In experiments on AuCu3 (Pm-3m) at ambient pressure, the volume is 13.08 Å³/atom (diffraction). With vdW-DF2, we obtain for L12 AuCu3 (Pm-3m, cubic) (at a pressure of 4 GPa) a V/N of 14.5 Å^3/atom.